Calculated properties

With HSEsol, we obtain for half-Heusler hafnium nickel tin a G_iso of 92.5 GPa, an isotropic modulus of elasticity E of 230 GPa, an orientation-averaged Poisson's ratio of 0.241, an elastic stiffness c11 of 283 GPa, an elastic stiffness c12 of 80.8 GPa and an elastic stiffness c13 of 80.8 GPa. Measurements on it find a shear modulus of 65.9 GPa (half-Heusler, isotropic polycrystal, printed as c44, RUS), a Young's modulus of 161.1 GPa (half-Heusler, polycrystal, RUS) and a Poisson's ratio of 0.223 (half-Heusler, polycrystal, hot-pressed).

With G₀W₀@r²SCAN, plus r²SCAN's shift by spin-orbit coupling, we obtain for Pb₅S₂I₆ (C2/m) (lattice parameters and atomic positions from r2SCAN+rVV10) a calculated bandgap energy of 2.27 eV. In experiments on it, the band gap is 1.73 eV (diffuse reflectance).

With LAK, we obtain for rock-salt lithium hydride a volume per atom of 8.1 Å^3/atom. As measured, LiH (Fm-3m) has a volume of 8.45 Å³/atom (diffraction).

With vdW-DF-cx, we obtain for molybdenum an incompressibility of 279 GPa. Measurements on it find a bulk modulus of 273 GPa (bcc, powder, 300 K, synchrotron XRD in diamond anvil cell).

Calculations on cristobalite-like boron phosphate with B3LYP (remark: of the electrons alone, at long wavelengths) yield a refraction index of 1.56 and a n_max − n_min of 0.00334. In the lab, it shows a refractive index of 1.597 (high-cristobalite type, at 589 nm, mean index) and a size of the birefringence of 0.0056 (at 589 nm).

Calculations on spinel tin nitride with PET-OMAD, Reuss's bound at 300 K, on a structure that the potential relaxed and DFT didn't yield an incompressibility of 167 GPa. Measurements on it find a bulk modulus of 149 GPa (γ, spinel, equation of state).

With vdW-DF2, we obtain for rock-salt calcium selenide (Fm3̄m) a lattice parameter a of 6.049 angstrom. When it is measured, a = 5.91 Å (host lattice for dilute Eu2+ doping).

Calculations on NdPO4 (P21/c) with PBE0 yield an ε_∞ of 3.16.

Calculations on omeiite (OsAs2) (Pnnm) with r²SCAN+D4 yield a lattice parameter a of 5.408 angstrom, a unit-cell parameter b of 6.193 angstrom and a cell parameter along the c axis of 3.028 angstrom. Experiment gives OsAs2 (Pnnm) a = 5.406, b = 6.175, c = 2.994 Å (298 K, diffraction, on the paper's own axes).

With PET-OMATPES (a learned potential that was trained on r²SCAN), at its own relaxed structure and not DFT's, we obtain for C40 chromium disilicide a heat of formation of -0.31 eV/atom. In experiments on CrSi2 (P6222), the formation enthalpy is -77.4 kJ/mol (298.15 K).

With optB88-vdW, we obtain for LuCo₃ (R3̄m) a volume per atom of 13.9 Å^3/atom.

With r2SCAN meta-GGA, we obtain for zinc phosphorus trisulfide (C2/m) a volume per atom of 20.8 Å^3/atom.